Computed values

Mg$_2$Ga in No. 189 by PET-MAD-S 1.6 (machine-learned potential) -> volume per atom 19.7 A^3/atom [lab value: Mg2Ga (P-62c): volume = 20.15 Å³/atom (diffraction)]
CrGe in P213 by HSE06 (remark: doubtful) -> volume per atom 16.1 A^3/atom
Ga$_7$As$_4$Sb$_3$ in No. 160, at 4 GPa by r2SCAN -> volume per atom 23.9 A^3/atom
AlInWO6 in P312, under biaxial strain of -2% in the (10-10) plane by r2SCAN -> volume per atom 10.3 A^3/atom
GeSi$_5$C$_6$ in No. 157 by PBEsol -> volume per atom 10.6 A^3/atom
NiAuBi$_3$ in No. 11 by PBEsol -> volume per atom 24.0 A^3/atom
Sc$_3$Al$_2$N$_5$ in No. 166, (0001) in-plane biaxial strain of +1% by HSE06 -> volume per atom 10.2 A^3/atom
MgZn$_3$Se$_2$Te$_2$ in No. 156, at 8 GPa by CHGNet 0.3.0 (machine-learned potential) -> volume per atom 24.1 A^3/atom
RbInO$_2$ in No. 166, +3% [0001] uniaxial strain by BEEF-vdW -> volume per atom 16.8 A^3/atom
Mg2Y3Zn in P-3m1 by HSE06 -> volume per atom 26.1 A^3/atom
Mg$_3$Cd$_3$S$_4$Te$_2$ in No. 156 by LDA -> volume per atom 26.6 A^3/atom
Al$_5$P$_2$AsSb$_2$ in No. 119 by LDA -> volume per atom 23.8 A^3/atom
IBrCl$_2$ in No. 2, at 2 GPa by vdW-DF3-opt2 -> volume per atom 27.8 A^3/atom
Hg$_3$ZnS$_4$ in No. 38, at 2 GPa by r2SCAN -> volume per atom 23.5 A^3/atom
BaCaAu$_2$P$_2$ in No. 164 by r2SCAN -> volume per atom 23.1 A^3/atom
NbSe$_2$ in No. 166 by rVV10 -> volume per atom 23.2 A^3/atom [lab value: NbSe2 (P-6m2): volume = 21.56 Å³/atom (diffraction)]
GaSb$_3$As$_4$ in No. 164 by r2SCAN -> volume per atom 23.5 A^3/atom
CuAgIn$_2$S$_4$ in No. 82 by PET-OMat-S (machine-learned potential) -> volume per atom 23.4 A^3/atom
GeSi$_4$C$_4$Sn in No. 82, +0.75% [001] uniaxial strain by PET-OMat-S+D3(BJ) (machine-learned potential) -> volume per atom 13.1 A^3/atom
Ba$_4$Ge$_3$O$_{10}$ in No. 139, -1.5% [110] uniaxial strain by LC-ωPBE -> volume per atom 12.7 A^3/atom
Y$_2$S$_3$ in No. 167 by PBEsol -> volume per atom 24.6 A^3/atom [lab value: Y2S3 (P21/m): volume = 23.57 Å³/atom (293 K, diffraction)]
Cs$_2$Au$_2$HfSe$_3$S in No. 1 by r2SCAN -> volume per atom 30.5 A^3/atom
VAl$_2$ in No. 65 by LDA -> volume per atom 14.0 A^3/atom
RbSbTe$_2$ in No. 160 by r2SCAN -> volume per atom 37.8 A^3/atom